Calculated properties

WC-type ZrS, (101̄0) in-plane biaxial strain of +1% by DFT (PBEsol) (remark: without LO-TO splitting) -> top optical phonon 324 cm-1
SnPtSeS₂ [C2/m] by LDA (VWN) (remark: doubtful: the step to a band edge, which was taken from another method's bands, may not hold here) -> calculated smallest direct gap 0.956 eV
Ta [Im-3m], -1% biaxial strain in the (111) plane by DFT (r2SCAN) -> resistivity from phonons at 300 K (in the basal plane) 14.17 μΩ cm, resistivity from phonons at 300 K (along c) 14.08 μΩ cm, electron-phonon coupling constant λ 1.025, electrons' mean free path at 300 K 3.379 nm; vs measured: unstrained Ta (Im-3m): resistivity = 12.45 μΩ cm (293 K), resistivity = 12.2 μΩ cm (single crystal, 273 K, dc potential probes), electron–phonon coupling constant = 0.67 (by McMillan's formula, inverted McMillan formula from Tc and the Debye temperature)
Al₃P₂Sb [I4̄m2] by DFT (PBEsol) (remark: without LO-TO splitting) -> top optical phonon 410 cm-1
wurtzite-stannite CdCu₂GeS₄ by hybrid DFT (HSE06) -> volume 20.1 Å³/atom; vs measured: volume = 19.85 Å³/atom (diffraction)
SnCdGeO₅ [C2/c] by hybrid DFT (HSE06) -> lattice constant a 6.928 Å, lattice constant b 8.890 Å, lattice constant c 7.394 Å, density 6.164 g/cm³, mean distance to the nearest neighbour 1.863 Å, β of the conventional cell 114.8 °
AlNb5 [Cmmm], at 7.5 GPa by vdW-DF-cx -> density of states within about 0.2 eV of the Fermi level 0.869 states/eV per atom
La₂AsSe [R3̄m] by PET-OMAD-S (machine-learned potential) -> bulk modulus 74 GPa
Ba2Sn3O8 [C2/m], +1.5% biaxial strain in the (001) plane, other dimensions held by hybrid DFT (HSE06) -> calculated band gap 3.78 eV
orthorhombic MgSiN₂, +2.4% strain along [100], no Poisson relaxation by DFT (r2SCAN) -> energy relative to the unstrained cell 6.180 meV/atom, uniaxial stress, positive in tension 7.693 GPa
γ-P3N5 [Imm2], -3% uniaxial strain along [100] by PBEsol on HSE06 bands + SOC (remark: doubtful) -> electron mobility at 300 K (mean over directions) 38.41 cm²/(V s), electron mobility at 300 K (along the stress) 52.68 cm²/(V s), electron mobility at 300 K (across the stress, on average) 31.28 cm²/(V s), hole mobility at 300 K (mean over directions) 37.52 cm²/(V s), hole mobility at 300 K (across the stress, on average) 45.97 cm²/(V s)
Fe3Pt6Mn2Ni [C2/m] by DFT (PBEsol) (remark: not the ground state) -> volume 13.6 Å³/atom
InAu₂Ti [Fm3̄m] by DFT (PBEsol) -> Poisson's ratio (Hill average) 0.419
Cd₃SeS₂ [Cmc2₁] by PET-OMat-S+D3(BJ) (machine-learned potential) -> volume 26.3 Å³/atom
C [Fd3̄m], (110) in-plane biaxial strain of -3% by PET-OMat-S+D3(BJ) (machine-learned potential) -> energy relative to the unstrained cell 40.70 meV/atom, mean in-plane stress, positive in tension -40.85 GPa
Ga₂CuAgO₄ [P6̄m2], P = 4.5 GPa by hybrid DFT (HSE06) -> change in volume -2.669 %
ordered Cs₀.₅K₀.₅NbO₃ [R3m] by DFT-LDA -> mean electronic relative permittivity 5.050, long-wavelength refractive index (mean over directions) 2.247, birefringence (extraordinary less ordinary index) -0.177
Al₃ZnBa [I4mm] by hybrid DFT (HSE06) -> volume 22.8 Å³/atom
InLiTe₂ [P3m1] by DFT (PBEsol) -> energy of formation -0.48 eV/atom
Au3Al [P4/mmm] by DFT (PBEsol) -> energy of formation -0.22 eV/atom
Al₂PBi [I4̄2d], +3% strain applied along the [001] axis by PBEsol on HSE06 bands + SOC (remark: doubtful) -> electron mobility at 300 K (across the stress, on average) 548.6 cm²/(V s)
2H-NbS2 [P63/mmc] by DFT-LDA -> volume 17.6 Å³/atom
TiGeO₄ [I4̄m2], (001) in-plane biaxial strain of -3% by SCAN+rVV10 -> energy relative to the unstrained cell 23.25 meV/atom, mean in-plane stress, positive in tension -10.30 GPa
Al₇Ru₂ [P3̄1m] by DFT (PBEsol) (remark: without LO-TO splitting) -> top optical phonon 362 cm-1